First-principles data

Q: What does r²SCAN+D3(BJ) give for C10H4F2O2S (Pnma)?
A: The atomic volume is 11 Å3/atom.
In the lab, C10H4F2O2S (Pnma) shows a volume of 11.22 Å³/atom (120 K, diffraction).

Task: estimate the SevenNet-0 (machine-learned potential) result for PbBi2SrO6 (R3).
Answer: atomic volume 17 Å3/atom

Q: What does HSE06 give for MgCa2GeN (P4/mmm)?
A: The atomic volume is 20 Å3/atom.

Q: What does PBEsol give for ScK3F6 (I4/m)?
A: The atomic volume is 17 Å3/atom.

Q: What does PBEsol give for In2NiCo (P3m1)?
A: The atomic volume is 17 Å3/atom.

Q: What does MACE-MPA-0 (machine-learned potential) give for Ru3ZnSn2 (P4/mmm) (at 9 GPa)?
A: The atomic volume is 15 Å3/atom.

Q: What does MACE-MPA-0 (machine-learned potential) give for MnCo5Tl6 (Cmmm)?
A: The atomic volume is 17 Å3/atom.

Q: What does rev-vdW-DF2 give for CrMn2Te6 (C2/m)?
A: The atomic volume is 25 Å3/atom.

Q: What does SCAN+rVV10 give for CSe2 (carbon diselenide) (P42/mnm) (under 6 GPa)?
A: The atomic volume is 22 Å3/atom.

Q: What does GAM give for AlIn3ScN5 (Imm2) (+2% (001) biaxial strain)?
A: The atomic volume is 15 Å3/atom.

Task: estimate the HSE06 result for chalcopyrite ZnSnP2 (I-42d).
Answer: atomic volume 23 Å3/atom

Q: What does PET-MAD-S 1.6 (machine-learned potential) give for Zn2CdMg3Te6 (Cm)?
A: The atomic volume is 32 Å3/atom.

Q: What does HSE06 give for Ca5Tl4Sn (P4/mmm)?
A: The atomic volume is 29 Å3/atom.

Task: estimate the PET-OMat-S (machine-learned potential) result for AgWBa2O6 (C2/m).
Answer: atomic volume 15 Å3/atom

Task: estimate the LDA result for In3Ir4Fe (P4/mmm).
Answer: atomic volume 15 Å3/atom

Task: estimate the PET-OMat-S (machine-learned potential) result for L12-ordered Pt3Co (+1% [001] uniaxial strain).
Answer: atomic volume 15 Å3/atom
When unstrained Pt3Co (Pm-3m) is measured, the volume is 14.06 Å³/atom (diffraction).

Q: What does PBEsol give for pyrochlore V2Lu2O7 (Fd-3m) (AFM, alternating (001) planes)?
A: The atomic volume is 11 Å3/atom.

Task: estimate the r²SCAN result for Ge4S3Te (Amm2).
Answer: atomic volume 23 Å3/atom

Task: estimate the PBEsol result for Al4Ga3Ba2Ge (P-4m2) (+3% (001) biaxial strain).
Answer: atomic volume 23 Å3/atom

Task: estimate the r²SCAN+D3(BJ) result for Si6H22N2O6P2 (P21/c).
Answer: atomic volume 12 Å3/atom

Q: What does WC give for Zn2CdSeTe2 (P3m1)?
A: The atomic volume is 28 Å3/atom.

Q: What does PET-OMat-S (machine-learned potential) give for InS (indium monosulfide) (I4/mmm) (under 1 GPa)?
A: The atomic volume is 22 Å3/atom.
As measured, InS (Pnnm) at ambient pressure has a volume of 23.29 Å³/atom (diffraction).

Q: What does SevenNet-0 (machine-learned potential) give for TlY3 (Pm-3m) (+0.75% (111) biaxial strain)?
A: The atomic volume is 29 Å3/atom.

Q: What does PBEsol give for Lu2TaN3O (Immm)?
A: The atomic volume is 13 Å3/atom.